Q: What does r2SCAN give for ilmenite-type ZnGeO3 [R-3]?
A: The magnetic moment is 0.00 μB per atom.

In experiments on V3Si (Pm-3n), the volume is 13.03 Å³/atom (diffraction).
Task: estimate the r2SCAN result for A15 V3Si [Pm-3n].
Answer: volume 12.8 Å³ per atom

Task: estimate the r2SCAN+rVV10 result for monoclinic Bi2 In2 Sn1 [C2/m, No. 12].
Answer: plasma frequency along a 8.08 eV, plasma frequency along b 8.08 eV, plasma frequency along c 7.75 eV and highest plasma frequency of any direction 8.08 eV

Q: What does r2SCAN give for cubic Ir7 Lu4 Os1 Sc4 [P-43m, No. 215]?
A: The phonon-limited resistivity at 300 K is 3.2 μΩ cm.

Q: What does r2SCAN+rVV10 give for rhombohedral La3 Mg2 N4 [R-3m, No. 166]?
A: The volume is 16.1 Å³ per atom.

Q: What does r2SCAN give for orthorhombic Ca3 Ga2 Pt2 [Pbcm, No. 57]?
A: The width of the hyperbolic range of photon energy is 0.00 eV, the chroma C* is 6, the lightness L* is 81, the redness a* is -2, the yellowness b* is 6 and the least plasma energy over polarisations is 1.38 eV.

Task: estimate the r2SCAN result for Na2ZnGa3F12 [P-1].
Answer: magnetic moment 0.00 μB per atom

Q: What does r2SCAN give for tetragonal S1 Si1 Y1 [P4/nmm, No. 129]?
A: The ratio of the second-greatest to the greatest of the three principal plasma energies is 1, the share of sunlight that a flat surface absorbs is 50 %, the transmittance of daylight through a film 10 nm thick is 61 %, the plasmonic quality −ε1/ε2 at 633 nm is 0.24, the reflectance at 633 nm is 52 % and the contrast of the reflectance between polarisations at 633 nm is 35 points.